LaY4N5 (R-3m), +1% biaxial strain in the (0001) plane
functional: GGA-PBE
elastic strain energy: 3.076 meV/atom
mean in-plane stress σ_∥ (positive = tensile): 3.151 GPa

SnMnCu2Se4 (I-42m, #121), with the lattice vectors of Cu2MnSnS4
functional: GGA-PBE
theoretical band gap: 0.00 eV
expt.: unstrained SnMnCu2Se4 (kesterite, I-4): band gap = 0.88 eV (direct)

Al4P2AsSb (P-42m, #111), uniaxially strained by -3.6% along [110]
functional: GFN1-xTB (tight binding)
elastic strain energy: 8.510 meV/atom
uniaxial normal stress (compression negative): -3.576 GPa

CuTi (P-6m2, #187), biaxially strained by -2.4% in the (0001) plane
functional: EAM (force field)
remark: doubtful: it relaxed to a cell whose proportions differ from the given one's by over 8%
cell volume per atom: 14.5 Å3/atom
expt.: unstrained CuTi (P4/mmm): volume = 14.08 Å³/atom (diffraction)

GeSn3O8 (Pmmm)
functional: GGA-PBE
lattice parameter along the a axis: 3.157 angstrom
lattice constant b: 6.674 angstrom
unit cell dimension c: 6.739 angstrom
ρ: 6.512 g/cm^3
mean nearest-neighbor separation: 2.019 angstrom

Ti2CO2 (I-4m2, #119), with the lattice vectors of Ge2CO2
functional: LDA
theoretical E_g (direct): 0.965 eV

GeSSe (P3m1, #156)
functional: PBE+D3(BJ)
cell volume per atom: 20.8 Å3/atom

AlHf (Imma, #74)
functional: GGA-PBEsol
ρ: 9.179 g/cm^3
mean nearest-neighbor separation: 2.837 angstrom
expt.: AlHf (Bf type, Cmcm): density = 8.97 g/cm³ (powder, directly measured density)

Zn2LiO3 (C2/c, #15), uniaxially strained by -0.8% along [010]
functional: GGA-PBEsol
elastic strain energy: 0.171 meV/atom
uniaxial normal stress (compression negative): -0.847 GPa

Ni4YBa2O8 (Cmmm, #65)
functional: MACE-MPA-0 (machine-learned potential)
G_VRH: 54.64 GPa
Young's modulus (Voigt–Reuss–Hill average): 139.8 GPa

zinc-blende AlAs (F-43m), -3% biaxial strain in the (001) plane
functional: GGA-PBEsol
cell volume per atom: 22.2 Å3/atom
expt.: unstrained AlAs (F-43m): volume = 22.67 Å³/atom (diffraction)

GaLiGe (P63mc, #186), biaxially strained by +2% in the (0001) plane
functional: AM05
elastic strain energy: 7.022 meV/atom
mean in-plane stress σ_∥ (positive = tensile): 2.827 GPa

HfTiC2 (P63mc, #186)
functional: GGA-PBEsol
remark: doubtful
density of states within about 0.2 eV of the Fermi energy: 0.072 states/eV per atom

PdFe (R-3m, #166), alternating spin-up and spin-down (0001) planes
functional: GGA-PBE
remark: doubtful: it includes the strain energy of another functional's geometry
ΔE relative to the FM-initialized calculation: 38.69 meV per Fe atom

ZrSiO4 (Cmmm, #65)
functional: HSE06
theoretical E_g (direct): 3.034 eV

NbTi (Cmmm, #65)
functional: MACE-MPA-0 (machine-learned potential)
cell volume per atom: 17.6 Å3/atom

Ti3NbSi3Ge (Pm, #6), uniaxially strained by +2% along [100]
functional: PET-OMAD-S (machine-learned potential)
cell volume per atom: 15.0 Å3/atom

ScBiSe2Te (R3m, #160)
functional: GGA-PBE
reciprocal of the direction-averaged inverse hole effective mass: 0.944 m_0

K3NaLi4S4 (P-43m)
functional: PET-OMAD-S+D3(BJ) (machine-learned potential)
cell volume per atom: 22.6 Å3/atom

PtSnRb4Br12 (P-3m1, #164)
functional: SevenNet-0 (machine-learned potential)
G_VRH: 2.85 GPa
Young's modulus (Voigt–Reuss–Hill average): 7.78 GPa
c11: 18.91 GPa
c12: 9.20 GPa
c13: 4.91 GPa
c33: 14.39 GPa

Sc2O3 (R-3), at 4 GPa
functional: AM05
theoretical E_g (direct): 4.200 eV
expt.: Sc2O3 (Ia-3) at ambient pressure: band gap = 6.0 eV (approximate)

W2Se3S, 2D sheet, +3% uniaxial strain along the shortest lattice vector
functional: HSE06@PBE
theoretical band gap: 1.92 eV

WNbCSi (R3m)
functional: LDA
density of states within about 0.2 eV of the Fermi energy: 0.793 states/eV per atom
average electron speed at the Fermi level: 3.907 10⁵ m/s

La2Cl3I3 (Amm2, #38), uniaxially strained by -1.5% along [100]
functional: PBE+D3(BJ)
first-shell I bond distance (max.): 3.891 angstrom
avg. transverse strain ε_T: 0.342 %